Calculations on TiCr2S6 [C2/m] with PBEsol+DMFT yield a largest paramagnetic-state d-shell local moment at long times of 2.536 Bohr magnetons and a largest equal-time local magnetic moment of any d shell of 2.934 Bohr magnetons.
With SevenNet-0 (machine-learned potential), we obtain for Ni5Ag3 [Cmmm, #65] a lowest q = 0 optical phonon frequency ν_opt (minus sign if imaginary) of 50.11 cm^-1.
With PBEsol, we obtain for Sr2MnMoO6 [I4/m] (remark: doubtful) a formation energy of -2.5 eV atom⁻¹.
With HSE06, we obtain for Ni3Li [Pmm2, #25] an average DOS within approximately ±0.2 eV of the Fermi level of 0.277 states/eV per atom, a near-E_F spin polarization of -25.75 % and a largest on-site spin moment of 0.813 Bohr magnetons.
With HSE06+D3, we obtain for C6H9N3Te2 [P2_1, #4] a calculated bandgap of 2.0 eV.
With r2SCAN+D3(BJ), we obtain for W3VS6Te2 [Imm2, #44] an average DOS within approximately ±0.4 eV of the Fermi level of 0.288 states/eV per atom.
With HSE06, we obtain for La6MoO12 [R-3, #148] (remark: doubtful) an electron effective mass m* of 4.75 m₀.
Calculations on VGa2 [Fddd, #70] with PBEsol yield a volume of 16 A^3/atom.
With HSE06, we obtain for LaY2Sc3O9 [Cm, #8] a theoretical density of 5.121 g/cc, an average nearest-neighbor distance ⟨d_NN⟩ of 2.134 angstrom, an a of 13.66 angstrom, a cell length b of 3.379 angstrom, a unit-cell edge length c of 8.488 angstrom and a conventional unit cell angle β of 99.69 degrees.
Calculations on Li2SrNb2O7 [I4/mmm, #139] with r2SCAN yield a harmonic average of the effective mass of holes over crystal directions of 1.632 m₀.
With r2SCAN, we obtain for Ti2Mo [C2/m, #12] an average DOS within approximately ±0.2 eV of the Fermi level of 1.069 states/eV per atom.
Calculations on Ca2Al2Se5 [P-3m1, #164] with PET-MAD-S 1.6+D3(BJ) (machine-learned potential) yield a bulk modulus K of 39 GPa.
Calculations on ordered In1.5Al0.5NAs [Pm, #6] (at the lattice parameters of Ga3AlN2As2) with LAK yield an average DOS within approximately ±0.2 eV of the Fermi level of 0.114 states/eV per atom.
Calculations on FeCo2Sn [P4/mmm, #123] (biaxial ε_∥ = +1.6%, (001) plane) with PBEsol+SOC yield a magnetization M of 1.3 μB per atom. When FeCo2Sn (Fm-3m) is measured, the saturation moment per atom is 1.295 μB (film, 5 K, magnetometry).
With PBEsol, we obtain for SnC [P6_3mc, #186] (-0.8% [11-20] uniaxial strain) an electron effective mass m* of 0.09 m₀.
Calculations on C3H6MoN2O6 [P2_1/m, #11] (4.5 GPa) with LDA (remark: doubtful) yield a harmonic average of the effective mass of holes over crystal directions of 2.705 m₀.
Calculations on ThBi [P6_3/mmc, #194] with PBEsol yield a θ_D from the mean sound velocity of 159.6 K.
Calculations on BaAl2ZrO6 [P4/mmm, #123] with G0W0+BSE yield a 589 nm refractive index with excitonic contributions included of 2.338.
With r2SCAN, we obtain for Cr2B3 [Cmcm, #63] (+1% [010] uniaxial strain) a volume of 8 A^3/atom. In experiments on unstrained Cr2B3 (Cmcm), the volume is 8.10 Å³/atom (diffraction).
Calculations on C20H18N4 [P-1] with rVV10 (remark: without LO-TO splitting) yield an ω_max(Γ) of 3118 cm^-1.
With r2SCAN, we obtain for Ni8GaGe2 [Immm, #71] an a of 3.676 angstrom, a cell length b of 6.377 angstrom, a unit-cell edge length c of 10.86 angstrom, a theoretical density of 8.931 g/cc and an average nearest-neighbor distance ⟨d_NN⟩ of 2.397 angstrom.
Calculations on CdMgSe2 [Cmc21] with PBEsol yield a volume of 25 A^3/atom.
With MGGAC, we obtain for Ti2PdCuGa4 [Amm2, #38] a calculated bandgap of 0.0 eV.
With HSE06, we obtain for fergusonite YNbO4 [C2/c, #15] a volume of 12 A^3/atom. Experiment gives it a volume of 12.36 Å³/atom (diffraction).